DFT results

r²SCAN gives hexagonal ZrNi<sub>7</sub> (P-6m2) a magnetic moment per atom of 0.27 μ_B/atom.
SevenNet-l3i5 (machine-learned potential) predicts that Y3Cu2In3 (P-62m) has a bulk modulus K of 65 GPa.
HSE06 gives tetragonal Pd<sub>6</sub>AuCu (P4/mmm) a Hill shear modulus of 37.91 GPa, a Young's modulus (Voigt–Reuss–Hill average) of 105.7 GPa, an elastic stiffness c11 of 191.5 GPa, an elastic stiffness c12 of 159.8 GPa, an elastic stiffness c13 of 147.4 GPa and an elastic stiffness c33 of 197.6 GPa.
HSE06 predicts that monoclinic Hg<sub>2</sub>Zn<sub>3</sub>Se<sub>3</sub>Te<sub>2</sub> (Cm) has a V/N of 27.8 Å3/atom.
MACE-MPA-0 (machine-learned potential) predicts that cubic PbSrCrSnO<sub>6</sub> (F-43m) has a lowest zone-center optical phonon frequency (negative if imaginary) of -165.3 cm^-1.
r2SCAN+D3(BJ) gives hexagonal Sb<sub>2</sub>Si<sub>3</sub>S<sub>9</sub> (P6<sub>3</sub>/m) (ε<sub>biax</sub> = +2% in the (0001) plane) a theoretical band gap E<sub>g</sub> of 2.30 eV.
GGA-PBEsol gives rhombohedral Pt<sub>6</sub>In (R-3) (remark: without LO-TO splitting) a highest optical phonon frequency at Γ of 176 cm^-1.
r²SCAN gives orthorhombic In<sub>2</sub>Ga<sub>3</sub>As<sub>2</sub>Bi<sub>3</sub> (Imm2) (ε<sub>biax</sub> = +1.5% in the (001) plane) a longest In–neighbour distance in the first coordination sphere of 2.880 Å and a relative change in the (001) interplanar spacing of -1.536 %.
r²SCAN gives SrAl2ZrO6 (R32) a V/N of 10.2 Å3/atom.
r²SCAN predicts that hexagonal GdHgGa (P6<sub>3</sub>/mmc) has a V/N of 22.6 Å3/atom.
OFR2 predicts that rhombohedral RbTaF<sub>6</sub> (R-3m) (remark: doubtful: it includes the strain energy of another functional's geometry) has an E<sub>f</sub> of -3.18 eV atom⁻¹.
r2SCAN+rVV10 gives tetragonal Ba<sub>2</sub>CuSi<sub>2</sub>O<sub>7</sub> (P-42<sub>1</sub>m) (external pressure of 4 GPa) a largest local magnetic moment (spin contribution) of 0.700 Bohr magnetons.
r2SCAN+D3(BJ) predicts that C5H4N2O2 (P21/m) (remark: without LO-TO splitting) has a highest optical phonon frequency at Γ of 3244 cm^-1.
SevenNet-0 (machine-learned potential) predicts that Sr2MgTe3 (P-3m1) (P3m1 order with 33% unlike pairs) has a V/N of 34.0 Å3/atom.
r²SCAN predicts that trigonal Hf<sub>3</sub>TaSn<sub>2</sub> (P-3m1) (keeping the Ti<sub>3</sub>TaSn<sub>2</sub> lattice) has an elastic stiffness c33 of 378.0 GPa, an elastic stiffness c44 of 61.26 GPa, a Poisson's ratio (Voigt–Reuss–Hill average) of 0.351, a polycrystalline longitudinal sound velocity of 4.670 km s⁻¹, an aggregate shear-wave velocity V<sub>S</sub> of 2.236 km s⁻¹ and a Debye characteristic temperature from elastic data of 284.7 K.
LDA+SOC gives Zn₂MnMgN (P4/mmm) (with the lattice vectors of MgMnNi₂N) an electronic DOS in a window of about ±0.2 eV centered on the Fermi energy of 0.628 states/eV per atom, a largest local magnetic moment (spin contribution) of 1.150 Bohr magnetons and a largest magnitude of the atomic orbital moment μ<sub>L</sub> of 0.055 Bohr magnetons.
MACE-MPA-0 (machine-learned potential) gives L10 CoPt a lowest zone-center optical phonon frequency (negative if imaginary) of 146.9 cm^-1.
LDA gives Cu2ZnGaTe4 (Aem2) an electronic DOS in a window of about ±0.4 eV centered on the Fermi energy of 0.387 states/eV per atom.
GGA-PBEsol predicts that zircon-type LuVO<sub>4</sub> (I4<sub>1</sub>/amd) (uniaxial [110] strain of +1%) has a V/N of 12.7 Å3/atom. In the lab, unstrained LuVO4 (I41/amd) shows a volume of 12.80 Å³/atom (298 K, diffraction).
GGA-PBEsol predicts that tetragonal InRuNi<sub>2</sub>C (P4/mmm) has an elastic stiffness c33 of 495.3 GPa, an elastic stiffness c44 of 77.66 GPa, a Poisson's ratio (Voigt–Reuss–Hill average) of 0.322, a polycrystalline longitudinal sound velocity of 6.067 km s⁻¹, an aggregate shear-wave velocity V<sub>S</sub> of 3.109 km s⁻¹ and a Debye characteristic temperature from elastic data of 453.7 K.
r²SCAN predicts that triclinic CuFeBr<sub>2</sub>I<sub>2</sub> (P1) (ε<sub>biax</sub> = -2% in the (010) plane) has a magnetic moment per atom of 0.00 μ_B/atom.
GGA-PBEsol predicts that orthorhombic Sr<sub>2</sub>PdLiAs<sub>2</sub> (Amm2) has a V/N of 23.0 Å3/atom.
MACE-MPA-0 (machine-learned potential) predicts that monoclinic TiRuNiSi<sub>3</sub> (Pm) (remark: without LO-TO splitting) has a highest optical phonon frequency at Γ of 387 cm^-1.
r²SCAN gives hexagonal LaFe<sub>2</sub>Pb (P6<sub>3</sub>/mmc) a magnetic moment per atom of 1.13 μ_B/atom.